Simulation summary

[HSE06] rutile tungsten dioxide: calculated band-gap energy = 0.00 eV
[PBEsol] Pt2NiPdSi2 [#115], 2 + 2 superlattice: E_f = -0.65 eV/atom
[PBE0@PBE] HfSSe, 2D slab, two layers, turned 180°, S over S: electron affinity (EA) = 4.40 eV
[rigid-ion Morse (force field)] magnesium metasilicate [#12]: cell volume per atom = 9.5 Å³/atom [experiment: MgSiO3 (Pbca): volume = 10.39 Å³/atom (diffraction)]
[LDA] tantalum disulfide, 2D slab, two layers, parallel, S over Ta: DOS near EF (about ±0.2 eV) = 0.537 states/eV per atom
[PBE+D3(BJ)] BiSbSTe2, 2D slab, two layers, turned 180°, Te over Te (remark: doubtful): electron affinity (EA) = 4.29 eV
[LDA] MoTe2, sheet, two layers, turned 180°, Te over a hollow: calculated direct band gap = 1.211 eV
[PET-OMat-S (machine-learned potential)] YAuSn [P63mc]: E_f = -0.85 eV/atom